{"formula": "tetragonal CuGaMg2S4", "sg": "I-42m, tetragonal", "xc": "DFT-HSE06", "calculated smallest direct gap [eV]": 3.00, "calculated energy gap including spin-orbit interaction [eV]": 2.99}
{"formula": "stannite Cu2GeHgTe4", "xc": "DFT-HSE06", "calculated smallest direct gap [eV]": 0.37, "calculated energy gap including spin-orbit interaction [eV]": 0.12}
{"formula": "monoclinic AgC2LaO6", "sg": "C2/c, monoclinic", "xc": "DFT-HSE06", "calculated smallest direct gap [eV]": 4.98, "calculated energy gap including spin-orbit interaction [eV]": 4.91, "density [g/cm³]": 4.30, "energy above the convex hull of competing phases [meV/atom]": 23}
{"formula": "tetragonal Ga2GeS", "sg": "I-42d, tetragonal", "xc": "DFT-HSE06", "calculated smallest direct gap [eV]": 1.57, "calculated energy gap including spin-orbit interaction [eV]": 1.54}
{"formula": "GaSiO3", "sg": "P-31m", "xc": "DFT-HSE06", "calculated smallest direct gap [eV]": 5.27, "calculated energy gap including spin-orbit interaction [eV]": 5.25}
{"formula": "GdSb2O4I", "sg": "P4/mmm", "xc": "DFT-HSE06", "calculated smallest direct gap [eV]": 1.98, "calculated energy gap including spin-orbit interaction [eV]": 1.23}
{"formula": "monoclinic AsCuPdSe2", "sg": "P21/c, monoclinic", "xc": "r2SCANh", "calculated smallest direct gap [eV]": 0.18, "density [g/cm³]": 6.12, "energy above the convex hull of competing phases [meV/atom]": 119}
{"formula": "Cu2WO4", "sg": "P-1", "xc": "DFT-HSE06", "calculated smallest direct gap [eV]": 2.35, "calculated energy gap including spin-orbit interaction [eV]": 2.29, "measured": "Cu2WO4 (P1): band gap = 1.97 eV (powder, diffuse reflectance)"}
{"formula": "monoclinic GdO3PdRb", "sg": "C2/m, monoclinic", "xc": "DFT-HSE06", "calculated smallest direct gap [eV]": 2.63, "calculated energy gap including spin-orbit interaction [eV]": 2.33}
{"formula": "tetragonal AgGaSe4Sn", "sg": "I-4, tetragonal", "xc": "DFT-HSE06", "calculated smallest direct gap [eV]": 1.83}
{"formula": "TeSe", "sg": "P1", "xc": "DFT-HSE06", "calculated smallest direct gap [eV]": 1.09, "measured": "Se0.5Te0.5 (alloy, P3121): optical gap = 0.75 eV (approximate, nominal composition, optical absorption)"}
{"formula": "GaAlN2", "sg": "P3m1", "xc": "DFT-HSE06", "calculated smallest direct gap [eV]": 4.24, "density [g/cm³]": 4.76, "energy above the convex hull of competing phases [meV/atom]": 8}
{"formula": "RuMo2Te4", "sg": "P1", "xc": "DFT-HSE06", "calculated smallest direct gap [eV]": 0.70, "calculated energy gap including spin-orbit interaction [eV]": 0.36}
{"formula": "wurtzite-derived beta-CuGaO2", "xc": "DFT-HSE06", "calculated smallest direct gap [eV]": 1.55, "calculated energy gap including spin-orbit interaction [eV]": 1.39, "measured": "band gap = 1.47 eV (powder, diffuse reflectance absorption edge)"}
{"formula": "orthorhombic GdInO3", "sg": "Ibca, orthorhombic", "xc": "DFT-HSE06", "calculated smallest direct gap [eV]": 3.47, "calculated energy gap including spin-orbit interaction [eV]": 3.45}
{"formula": "monoclinic F4K2Pd", "sg": "C2/m, monoclinic", "xc": "DFT-HSE06", "calculated smallest direct gap [eV]": 4.46, "calculated energy gap including spin-orbit interaction [eV]": 4.29}